Calculated properties

Formula; Symmetry; Case; Functional; Remark; Result; lab value
(100)-oriented HfO₂ surface; P4₂/nmc, no. 137; 5.3 Å thick film; revPBE; -; CBM depth below vacuum 1.96 eV; HfO2 (phase not stated): electron affinity = 2.7 eV
Ta2S5; C2/m; sheet, 1 layer; LDA; doubtful: it includes the strain energy of another functional's geometry; heat of formation -0.94 eV/atom; -
MgZnHf2O6; R3; -; r²SCAN; -; "mass per unit volume 7.936 g cm⁻³; lattice constant a 5.258 Å; length of lattice vector c 14.23 Å; mean nearest-neighbour (NN) distance of zinc for a coordination number of 3 2.011 Å; mean nearest-neighbour (NN) distance of magnesium for a coordination number of 3 2.028 Å"; -
ZrWAl₆; C2/m, no. 12; biaxially strained by +1% in the (001) plane (tetragonal {101}); PBEsol; -; "lattice constant a 9.490 Å; unit-cell parameter b 3.883 Å; length of lattice vector c 7.665 Å"; -
Li₂ZnCl₄; Fd3̄m, no. 227; -; PBE; -; calculated electronic band gap 4.14 eV; -
KMgAs; P4/nmm, no. 129; neutral potassium monovacancy, calculated in a cell of 24 atoms; PBE; -; "mean radial displacement of the defect's first coordination shell (positive outward) -0.013 Å; displacement d_max of the most displaced host atom 0.166 Å"; -
TiTaCoAl3; Amm2; -; PBEsol; -; heat of formation -0.35 eV/atom; -
MgZnO2; P4/mmm; (110) surface, 4.3 Å film; PBE; -; calculated minimum direct energy gap 2.494 eV; MgZnO2 (alloy, P63mc): band gap = 4.5 eV (film)
face-centered cubic Ni; -; substitutional iron, 1 out of 27; PBEsol; -; "lattice constant a 3.467 Å; average bond length at the dopant site (12 nearest neighbors) 2.445 Å; relative change in mean atomic volume 0.267 %"; -
TaNi₃; Pmmn, no. 59; -; LDA; -; N(E) within ~0.2 eV of EF 0.624 states/eV per atom; -
PtPdSi; I4̄m2, no. 119; neutral palladium monovacancy, calculated in a cell of 24 atoms; r²SCAN; -; "mean radial displacement of the defect's first coordination shell (positive outward) -0.098 Å; displacement d_max of the most displaced host atom 0.099 Å"; -
CdZn₄Te₅; R3m, no. 160; -; PBEsol; -; "lattice constant a 4.345 Å; length of lattice vector c 53.49 Å; mass per unit volume 5.764 g cm⁻³; mean nearest-neighbour (NN) spacing 2.643 Å; minimum interatomic distance 2.623 Å"; -
BiSbTe₃; R3m, no. 160; 2D form, 3-layer stack; r2SCAN+D3(BJ); doubtful; ionization energy 4.87 eV; -
(110)-oriented SnSeS surface; Imma, no. 74; 10.6 Å thick film; PBE; doubtful: it includes the strain energy of another functional's geometry; surface energy γ 0.23 J/m²; -
Se; P3₁21, no. 152; substitutional bismuth, 1 out of 27; PBE+D3(BJ); -; "lattice constant a 4.137 Å; length of lattice vector c 5.180 Å; average bond length at the dopant site (2 nearest neighbors) 2.756 Å; relative change in mean atomic volume 1.219 %"; -
Mg₂HgZnO₄; Amm2, no. 38; neutral zinc-on-mercury antisite defect, 32 atoms per supercell, pure elements as reference; optB88-vdW; doubtful: it includes the strain energy of another functional's geometry; defect formation enthalpy ΔHf -3.06 eV; -
(100)-oriented VWN₂ surface; Imm2, no. 44; 5.6 Å thick film; BLYP; -; workfunction 4.23 eV; -
(112̄0)-oriented NaSbTe₂ surface; P3m1, no. 156; 15.6 Å thick film; HSE06@PBE; doubtful: the cells may differ in a second way, such as a distortion that only some of them made, so their differences needn't come from the stated change; CBM depth below vacuum 3.99 eV; -
(001)-oriented WNbSi₄ surface; I4₁/amd, no. 141; 12.0 Å thick film; PBE; -; workfunction 4.28 eV; -
(001)-oriented Mg₂ZnO₃ surface; C2/m, no. 12; 5.7 Å thick film; vdW-DF-C09; -; CBM depth below vacuum 3.53 eV; -
Ti₂AgCu; P4mm, no. 99; -; PET-OMAD-S (machine-learned potential); -; heat of formation -0.10 eV/atom; -
SnSi₃C₄; P4̄3m, no. 215; neutral tin-on-silicon antisite defect, 64 atoms per supercell, pure elements as reference; r²SCAN; -; defect formation enthalpy ΔHf 2.37 eV; -
(010)-oriented Bi₂Sb₂Se₃Te₃ surface; Cm, no. 8; 4.2 Å thick film; PBE; -; "mean nearest-neighbour (NN) spacing 2.695 Å; film thickness (nucleus to nucleus) 5.838 Å; minimum interatomic distance 2.584 Å"; -
InGaAl2Se6; R3; -; MACE-MPA-0 (machine-learned potential); -; bulk elastic modulus 59 GPa; -